Computed values

Cd2ZnS3 in P3m1 by HSE06 → theoretical density 4.532 g/cm^3, ⟨d_NN⟩ 2.446 Å, unit cell dimension a 4.045 Å, c lattice constant 9.992 Å, average distance from the S site to its 4 nearest neighbors 2.486 Å
W2STeSe2 in Cm by r2SCAN → hole effective mass m_h* harmonically averaged over directions 0.899 m0
Ga in Cmcm, 12 GPa by PBEsol → unit cell dimension a 2.611 Å, c lattice constant 2.898 Å, theoretical density 7.342 g/cm^3, ⟨d_NN⟩ 2.611 Å, shortest bond length from Ga to its first coordination sphere 2.611 Å, distance from gallium to the furthest atom in its first coordination sphere 2.779 Å [experiment: Ga (Cmcm): a = 2.9, b = 8.13, c = 3.17 Å (257 K, diffraction, on the paper's own axes); Ga (alpha (A11), Cmce) at ambient pressure: density = 5.91 g/cm³]
V5Pd in Cmmm, -1.5% uniaxial strain along [001] by HSE06 → min. optical phonon freq. at Γ (imag. as negative) 148.9 1/cm
Li7TaO6 in R3, (11-20) plane strained biaxially by -2.25% by DD-RSH-CAM → calculated minimum direct band gap 8.323 eV
TiNbCr4 in F-43m by HSE06 → electronic density of states near the Fermi level (within about 0.2 eV) 0.400 states/eV per atom
Y3Ag2In in P4/mmm by PBEsol → bulk modulus 72 GPa
MgTlSb in P4/nmm by PBEsol → c33 49.38 GPa, c44 4.83 GPa, isotropic Poisson ratio (VRH) 0.339, speed of sound (longitudinal, polycrystalline) 2.700 km/s, aggregate shear-wave velocity V_S 1.333 km/s, θ_D from the mean sound velocity 146.5 K
Zr2Pt3Al in R-3m by PBEsol (remark: without LO-TO splitting) → highest Γ-point phonon frequency 386 1/cm
CaLaRu2Sn2 in P4mm by HSE06 → electronic density of states near the Fermi level (within about 0.2 eV) 0.436 states/eV per atom, arithmetic mean of the Voigt and Reuss shear moduli 37.80 GPa, E_Hill 96.23 GPa, c11 156.0 GPa, c12 58.59 GPa, c13 32.14 GPa
CdHgTe2 in P3m1 by r2SCAN → formation energy from the elements -0.38 eV per atom
SnGeMoSiO6 in R3 by rVV10 (remark: doubtful: the cell and its end members may not have kept one structure) → ΔH_mix relative to Sn2MoSiO6 (R3) and Ge2MoSiO6 (R3) -3.049 meV/atom
Ga2Se5 in C2/m by MACE-MPA-0+D3(BJ) (machine-learned potential) → formation energy from the elements -0.42 eV per atom
Pb5S4Se in C2/m, on the lattice of Ca5S4Se by PET-OMat-S (machine-learned potential) → min. optical phonon freq. at Γ (imag. as negative) 48.60 1/cm
CsScGeBr6 in P312, under +1.5% shear between [11-20] and [0001] by HISS+SOC → calculated minimum direct band gap 4.295 eV
ScBi3Se4Cl4 in Cm by HSE06+D3(BJ) → m_e* 0.31 m0
Sr2CuO3 in Immm, (001) plane strained biaxially by +1.2% by HSE12 → electronic density of states near the Fermi level (within about 0.2 eV) 0.079 states/eV per atom, E_strain 2.248 meV/atom, average of the two in-plane principal stresses (tension taken as positive) 2.053 GPa
InAlSe2Te in Cm, -0.8% biaxial strain in the (001) plane by r²SCAN+D3(BJ) → unit cell dimension a 6.865 Å, length of lattice vector b 3.828 Å, c lattice constant 9.787 Å, theoretical density 5.518 g/cm^3, ⟨d_NN⟩ 2.598 Å, shortest bond length from Te to its first coordination sphere 2.798 Å
L10 MnAl, (110) plane strained biaxially by -2.4% by HSE03 (remark: doubtful) → V/N 14.7 A^3/atom
Sn4GeSi3 in R3m by optB88-vdW → V/N 28.5 A^3/atom
NaN3 in I4/mcm by r²SCAN+D3(BJ)-ATM → V/N 12.2 A^3/atom
Sc2TiGa in P4/mmm, in the Sc2HfGa lattice by r2SCAN → electronic density of states near the Fermi level (within about 0.2 eV) 0.985 states/eV per atom, Fermi velocity averaged over the Fermi surface 2.846 10⁵ m/s, direction-averaged ω_p 3.616 eV, in-plane Drude plasma frequency 4.076 eV, ħω_p,c 2.450 eV, ⟨ρλ⟩ (orientational average) 12.70 10⁻¹⁶ Ω m²
SrTiV2O8 in P-3m1 by PBEsol (remark: doubtful) → hole effective mass m_h* harmonically averaged over directions 2.067 m0
Ba4Sr2Te3S3 in Cm by revTPSS (remark: doubtful: it includes the strain energy of another functional's geometry) → ΔH_mix relative to Ba2SrS3 (P-3m1) and Ba2SrTe3 (P-3m1) 57.65 meV/atom